Simulation summary

RuCo2NiSi8 (P2/m) / r2SCAN / average volume per atom: 13 Å3/atom
orthorhombic Pb4HfNbTi2O12 (Amm2, No. 38) / r2SCAN / formation energy per atom: -2.5 eV per atom
hexagonal TiAs (P6_3/mmc, No. 194) / PBE / formation energy per atom: -0.9 eV per atom
(001) orthorhombic MgSiO3 surface (Pnma, No. 62), 7.2 Å thick / PBE / ionisation energy: 6.7 eV
MoO3-II (P21/m), sheet, 1 layer / rev-vdW-DF2 / ionisation energy: 8.7 eV; vs experiment: MoO3 (Pnma): ionisation energy 9.5 eV
cubic Laves phase CaAl2, neutral carbon at an interstitial site, 24-atom simulation cell / PBEsol+D3(BJ) / density of states N(E) averaged over approximately EF ± 0.4 eV: 0.433 states/eV per atom
Cu2InGaO4 (P-3m1), (10-10) surface, 13.6 Å film / rSCAN / calculated min. direct gap: 0.965 eV
cubic ordered InSb0.75P0.25 (P-43m, No. 215) / LDA (remark: doubtful) / ν (Hill average): 0.332 / empirical Vickers hardness estimate: 2.908 GPa / isotropic aggregate VP: 3.678 km/s / transverse wave speed cT in a polycrystalline solid: 1.845 km/s / Debye temperature ΘD from the average sound velocity: 195.3 K
SnGeSe2 (P21/m), sheet, 2 layers / r²SCAN+rVV10 / E_vac − E_CBM: 4.0 eV
cubic ordered Ga0.75Al0.25N (P-43m, No. 215), substitutional tin impurity at the gallium site, with 8.33% tin / PBEsol / lattice parameter along the a axis: 4.509 Å / avg. dopant–NN distance (4 neighbors): 2.093 Å / lattice volume change on a per-atom basis: 2.891 %
triclinic ordered PbSe0.5Te0.5 (P-1, No. 2) / HSE06@PBE / calculated band gap Eg: 0.9 eV; vs experiment: PbSe0.5Te0.5 (alloy, Fm-3m): band gap 0.3 eV (300 K, optical gap)
trigonal ordered GaTe0.75Se0.25 (P3m1, No. 156), neutral gallium-on-tellurium antisite (site 2 of 3), vs. pure elements, 32 atoms/cell / PBE+D3(BJ) / defect formation energy: 2.0 eV
(10-10) NiAs-type MgTe surface, 7.2 Å thick / LDA / ionisation energy: 6.1 eV
(010) orthorhombic Li2SbNbO6 surface (Amm2, No. 38), 10.0 Å thick / PBEsol / E_vac − E_CBM: 6.2 eV
cubic SrPd3O4 (Pm-3n, No. 223), substitutional fluorine impurity at the oxygen site, substitution level 1/16 / r2SCAN / lattice parameter along the a axis: 5.877 Å / avg. dopant–NN distance (3 neighbors): 2.177 Å / lattice volume change on a per-atom basis: 1.292 %
rhombohedral Ta4C3 (R3m, No. 160), neutral tantalum-site vacancy (site 1 of 4), 28-atom simulation cell / PBE / mean outward relaxation of the nearest neighbours around the defect: 0.037 Å / max. displacement of host atoms: 0.088 Å
Zr2TiN3 (I4/mmm), (001) surface, 13.5 Å film / PBEsol (remark: doubtful: it includes the strain energy of another functional's geometry) / E_surf: 1.4 J/m²
Mg5Zn2O7 (C2/m), In substituting for Zn, 1 in 6 / PET-OMat-S+D3(BJ) (machine-learned potential) / substitutional energy: 2.0 eV
hexagonal GaN, neutral copper at an interstitial site, 36-atom simulation cell / PBE / max. displacement of host atoms: 0.140 Å
monoclinic LaTaO4 (P21/c), (001) surface, 11.5 Å film / revPBE (remark: doubtful: it includes the strain energy of another functional's geometry) / E_surf: 0.6 J/m²
trigonal ZrSeTe (P3m1, No. 156), 2D form, 2-layer stack / PBE+D3(BJ) (remark: doubtful) / E_vac − EF: 4.9 eV
monoclinic ordered SrAl0.5In1.5S4 (Pm, No. 6) / PBE / average electron effective mass: 0.31 m_e
ZrPCl (P3m1), under +2.4% of biaxial strain in the (0001) plane / LDA / calculated maximum gap around the Fermi energy: 1.702 eV / calculated electronic gap between occupied and empty levels: 1.702 eV
Al3P2As, (100)-oriented slab, ~8 Å slab cut parallel to the {110} planes of the cubic parent structure / optB86b-vdW / E_vac − E_CBM: 4.5 eV